First-principles data

LiCuF$_2$ (space group P4/mmm)
functional: PBE
remark: without LO-TO splitting
highest phonon wavenumber at q = 0 (without LO–TO splitting): 404 1/cm

NbP (space group P$\bar{6}$m2)
functional: PBE
⟨v$_F$⟩: 3.087 10⁵ m/s

TiReS$_3$Se (space group P3m1), P = 3 GPa
functional: PBE+D3(BJ)
volume: 17.4 Å³ per atom

AlPN2 (space group P-6m2)
functional: r²SCAN
remark: doubtful
⟨v$_F$⟩: 5.092 10⁵ m/s

Mg$_2$PBr (space group R$\bar{3}$m)
functional: MACE-MPA-0 (machine-learned potential)
C$_{44}$: 10.43 GPa

wurtzite CdS (space group P63mc), +1% biaxial strain in the (10-10) plane
functional: PBEsol
remark: without LO-TO splitting
highest phonon wavenumber at q = 0 (without LO–TO splitting): 292 1/cm
expt.: CdS (F-43m): highest zone-centre phonon = 246 cm⁻¹ (film, 4.1 nm, 100 K, in situ resonant Raman)

PtCuAl (space group P3m1), P = 9 GPa
functional: revTPSS
density of electronic states g(E) within roughly 0.2 eV on either side of the Fermi level: 0.447 states/eV per atom
⟨v$_F$⟩: 6.995 10⁵ m/s

PbBi$_2$TiO$_6$ (space group R3)
functional: LDA
cell parameter a: 5.853 Å
c-axis length: 14.49 Å
ρ: 8.911 g cm⁻³
mean NN distance: 2.076 Å